Within PET-OMat-S (machine-learned potential), AgCuIn₂Te₄ (I4̄2m) is found to have an isotropic shear modulus μ (Hill approximation) of 15.39 GPa, a Young's modulus (Voigt–Reuss–Hill average) of 40.90 GPa, an elastic stiffness constant C11 of 52.76 GPa, an elastic stiffness constant C12 of 34.22 GPa, an elastic stiffness constant C13 of 33.34 GPa and an elastic stiffness constant C33 of 50.88 GPa. Nb₂GaC MAX phase (+0.8% biaxial strain in the (10-10) plane) was studied in CHGNet 0.3.0 (machine-learned potential), where its strain energy equals 0.522 meV/atom and its average in-plane stress (tensile positive) equals 0.710 GPa. Within MACE-MPA-0 (machine-learned potential), Pt₃Rh (Pm3̄m) is found to have a maximum zone-centre phonon frequency ω_max of the modelled cell of 207.3 1/cm. Hf₄PdAl (I422) was studied in DFT-PBEsol, where its formation enthalpy equals -0.35 eV/atom. C₂H₃AgClN (P2₁/m) (at 3 GPa) was studied in optB88-vdW, where its calculated lowest direct bandgap equals 2.962 eV. Within evGW0@r²SCAN, MgZn3Se4 (P3m1) is found to have a calculated E_g of 3.03 eV. Within DFT-r2SCAN, RbMgH3 (R-3m) is found to have a maximum zone-centre phonon frequency ω_max of the modelled cell of 1351 1/cm. Si₅C (Imm2) was studied in DFT-HSE06, where its average volume per atom equals 16.3 Å3/atom. CaBi₂TiO₆ (R3) (at 6 GPa) was studied in DFT-PBEsol (remark: without LO-TO splitting), where its ω_max(Γ) equals 680 1/cm. NbGa (Cmcm) (-0.5% biaxial strain in the (010) plane) was studied in DFT-r2SCAN, where its calculated E_g equals 0.00 eV. Sr₂RuH₆ (Fm3̄m) (+3% biaxial strain in the (001) plane) was studied in DFT (LDA), where its strain energy equals 7.467 meV/atom and its average in-plane stress (tensile positive) equals 3.485 GPa. As measured, unstrained ReO3 (Pm-3m) has a volume of 13.02 Å³/atom (diffraction). Within MACE-MPA-0 (machine-learned potential), cubic ReO₃ (+1% uniaxial strain along [111]) is found to have an average volume per atom of 13.7 Å3/atom.